Task: estimate the DFT (PBE) result for Zn₂CdMg₃S₆ (No. 156) (constrained to the Mg₃CdZn₂Se₆ lattice) (remark: without LO-TO splitting).
Answer: highest phonon wavenumber at q = 0 (without LO–TO splitting) 330 1/cm

Task: estimate the MACE-MPA-0 (machine-learned potential) result for Si₅CGe₄ (No. 44) (under biaxial strain of +1% in the (001) plane) (remark: without LO-TO splitting).
Answer: highest phonon wavenumber at q = 0 (without LO–TO splitting) 508 1/cm

Task: estimate the MACE-MPA-0 (machine-learned potential) result for CdZnGe₂O₆ (No. 146) (remark: without LO-TO splitting).
Answer: highest phonon wavenumber at q = 0 (without LO–TO splitting) 648 1/cm

Task: estimate the DFT (PBEsol) result for AlSc₂N₃ (No. 71) (+6.75% [001]/[100] shear strain) (remark: without LO-TO splitting).
Answer: highest phonon wavenumber at q = 0 (without LO–TO splitting) 676 1/cm

Task: estimate the PBE+D3(BJ) result for ScSbSe₂Te (No. 160) (remark: without LO-TO splitting).
Answer: highest phonon wavenumber at q = 0 (without LO–TO splitting) 257 1/cm

Q: What does PET-MAD-S 1.6 (machine-learned potential) give for NiPtHf₂Ge₂ (No. 115) (under biaxial strain of +2% in the (001) plane) (remark: without LO-TO splitting)?
A: The highest phonon wavenumber at q = 0 (without LO–TO splitting) is 231 1/cm.

Task: estimate the DFT (PBEsol) result for LiNbO₃ (lithium metaniobate) (No. 12) (remark: without LO-TO splitting).
Answer: highest phonon wavenumber at q = 0 (without LO–TO splitting) 751 1/cm
As measured, LiNbO3 (R-3) has a highest zone-centre phonon of 738 cm⁻¹ (powder, Raman scattering).

Q: What does Stillinger-Weber (force field) give for ordered HgSe₀.₂Te₀.₈ (No. 160) (remark: without LO-TO splitting)?
A: The highest phonon wavenumber at q = 0 (without LO–TO splitting) is 201 1/cm.